Simulation summary

We ran DFT-r2SCAN on Cu2ZnSiTe2S2 (C2) and found that its volume is 22 Å³/atom.

We ran r2SCAN+rVV10 on Ag2BeSnSeS3 (Cm) and found that its volume is 22 Å³/atom.

We ran r2SCAN+rVV10 on Sc3Rh2In3 (P-62m) and found that its volume is 20 Å³/atom.

We ran DFT-r2SCAN on LiZr4Te8 (C2/m) and found that its volume is 30 Å³/atom.

When V3MoC (C2/m) is calculated with DFT-PBEsol, the volume is 12 Å³/atom.

When La7InAl7ZrO24 (Cm) is calculated with r2SCANh, the volume is 11 Å³/atom.

When lanthanum sulfide iodide (LaSI) (Pbca) is calculated with DFT-r2SCAN, the volume is 32 Å³/atom.

We ran HSEsol on zirconium magnesium molybdate (MgZrMo3O12) (Pna21) and found that its volume is 18 Å³/atom. When it is measured, the volume is 17.60 Å³/atom (298 K, diffraction).

When Ba2CrO5 (C2/m) is calculated with DFT-r2SCAN, the volume is 18 Å³/atom.

When SrCdGa3 (I-4m2) is calculated with DFT-r2SCAN, the volume is 22 Å³/atom.

When Ge15TaTe8Se8 (P1) is calculated with DFT-r2SCAN, the volume is 26 Å³/atom.

When Ag8Cd16Al7HfO32 (I-42m) is calculated with DFT-r2SCAN, the volume is 15 Å³/atom.

We ran DFT-r2SCAN on BaSrAg (Pbca) and found that its volume is 43 Å³/atom.

When K2Y4Cu4Se9 (C2/m) is calculated with DFT-r2SCAN, the volume is 24 Å³/atom.

We ran r2SCAN+U+rVV10 on VMo7Br16Cl8 (Cm) and found that its volume is 28 Å³/atom.

We ran r2SCAN+rVV10 on Mg5SeS4 (I4/mmm) and found that its volume is 18 Å³/atom.